Formula & Space group & System & Functional & Result & experiment \\
\hline
Be1 Mg3 O4 & P1 & - & HSE06 & volume 9 Å³ per atom & - \\
Ag1 Pt3 Ti2 & Pma2 & - & r²SCAN & formation energy -0.8 eV per atom & - \\
Sr4ZnO5 & Cmcm & - & r²SCAN & formation energy -2.6 eV per atom & - \\
Nb7C2 & Pmn21 & - & r²SCAN & net magnetic moment 0.0 μB per atom & - \\
Cu8 F60 Ni1 Ta10 & Im-3m & - & r2SCAN+U & volume 33 Å³ per atom & - \\
Mn2NbGa & Fm-3m & (111) surface & r2SCAN+rVV10 & surface energy 2.3 J/m² & - \\
Ca2 O5 Sc2(131) surface & Cmcm & - & r²SCAN & surface energy 1.2 J/m² & - \\
Br8 Gd4 H3 K1 & P2$_{1}$/m & - & r²SCAN & volume 26 Å³ per atom & - \\
Nb4MnC4 & I4/m & - & r²SCAN & density 7.19 g/cm³; energy above competing phases 45 meV/atom; cohesive energy 7.14 eV/atom; states at Fermi level 0.22 per eV per atom & - \\
Cu2ZnO4 & Fd-3m & - & HSE06 & formation energy -0.7 eV per atom & - \\
Hf1 La3 Li1 O9 Ti1 & P1 & - & r²SCAN & density 6.84 g/cm³; energy above competing phases 9 meV/atom; cohesive energy 6.90 eV/atom & - \\
Al2 Co1 Mn1 & R-3m & - & r²SCAN & gain of a spin spiral over the lowest collinear order 0.0 meV per magnetic atom; twist of the spin spiral 0 ° per nm; angle from collinear of the spiral's nearest spins that turn 0.00 ° & - \\
strontium oxide (SrO) & P4/nmm & - & r2SCANh & formation energy -2.7 eV per atom & SrO (Fm-3m): formation enthalpy -592 kJ/mol, or -3.068 eV/atom (298 K, Kubaschewski thermochemical tables) \\
Mg3SbP & P63cm & - & HSE06+D3 & theoretical band gap 2.1 eV & - \\
Ag4 Ni1 Te4 & P-43m & - & r2SCAN+rVV10 & volume 26 Å³ per atom & - \\
Cd2 Ge3 Mg1 P6 & I-42d & - & HSE06 & theoretical band gap 2.0 eV & - \\